DFT results

When bütschliite C2CaK2O6 (ε_biax = -3% in the (10-10) plane, all other strains zero) is calculated with PBE0@PBE, the theoretical lowest direct bandgap is 7.492 eV. When AgMo (Cmmm, #65) ((100)-plane biaxial strain: -2.4%) is calculated with r2SCAN meta-GGA, the mean density of states in a window of roughly ±0.2 eV centred on EF is 0.665 states/eV per atom, the Fermi velocity averaged over the Fermi surface is 6.016 10⁵ m/s and the average in-plane normal stress (+ tensile, − compressive) is -1.183 GPa. We ran r2SCAN meta-GGA on AlSb (F-43m) (+3% biaxial strain in the (001) plane) and found that its mean atomic volume is 30.3 Å³/atom. Experiment gives unstrained AlSb (F-43m) a volume of 28.86 Å³/atom (diffraction). We ran r2SCAN meta-GGA on famatinite Cu3SbS4 (I-42m) and found that its a-axis lattice constant is 5.370 Å, its lattice constant c is 10.74 Å, its volumetric mass density is 4.724 g/cm3, its mean nearest-neighbour distance is 2.307 Å, its distance from sulfur to the closest atom in its first coordination shell is 2.287 Å and its maximum first-shell S–neighbour separation r_max is 2.439 Å. When it is measured, a = 5.385, c = 10.754 Å (famatinite, 300 K) and the density is 4.687 g/cm³ (famatinite, 298 K, mineral, pycnometric). We ran rev-vdW-DF2 on pyrite-type PdSe2 and found that its formation energy is -0.27 eV per atom. We ran DFT-LDA on a 2D sheet of S2V (+1.5% uniaxial strain along the shortest lattice vector) and found that its total magnetic moment per atom is 0.08 Bohr magnetons per atom. We ran MACE-MPA-0+D3(BJ) (machine-learned potential) on MgSiO3 (R32) (+2.4% uniaxial strain along [1-100], other dimensions held) and found that its elastic strain energy is 5.554 meV per atom and its uniaxial stress σ (positive in tension) is 8.250 GPa. We ran GGA-PBEsol on PbSiGe2 (R3m) (-1% biaxial strain in the (11-20) plane) and found that its mean density of states in a window of roughly ±0.2 eV centred on EF is 0.137 states/eV per atom. We ran GGA-PBE on Hf3Se8Ti (P-4m2, #115) and found that its mean atomic volume is 23.4 Å³/atom. We ran DFT-LDA on AlCuTi2 (P4/mmm, #123) ((001)-plane biaxial strain: +1%) and found that its mean density of states in a window of roughly ±0.2 eV centred on EF is 1.004 states/eV per atom. When wolframite NiO4W ((001)-plane biaxial strain: -1.5%) is calculated with r2SCAN meta-GGA, the total magnetic moment per atom is 0.33 Bohr magnetons per atom. We ran GW (G0W0@PBE) on HfZrO4 (P-4m2) (at 3 GPa) and found that its theoretical lowest direct bandgap is 6.055 eV. When CMoNZr (P-3m1, #164) ((0001)-plane biaxial strain: -1.5%) is calculated with GGA-PBEsol, the a-axis lattice constant is 2.979 Å, the lattice constant c is 11.60 Å, the volumetric mass density is 7.946 g/cm3, the mean nearest-neighbour distance is 2.207 Å, the distance from zirconium to the closest atom in its first coordination shell is 2.305 Å and the maximum first-shell Zr–neighbour separation r_max is 2.350 Å. We ran GGA-PBEsol on Ge2Si (P3m1, #156) (uniaxial strain ε = -0.75% along [11-20]) (remark: doubtful: the gap is so narrow that the bands may be inverted) and found that its harmonic mean of the directional hole effective masses is 0.088 m_e. When Pt2Si (I4/mmm, #139) (ε_biax = +3.6% in the (110) plane, all other strains zero) is calculated with MACE-MPA-0 (machine-learned potential) (remark: doubtful), the lowest zone-center optical phonon frequency (negative if imaginary) is 116.8 1/cm. We ran PW91 on HfSiC2 (Cm) (-3% biaxial strain in the (001) plane) and found that its theoretical Eg is 0.00 eV.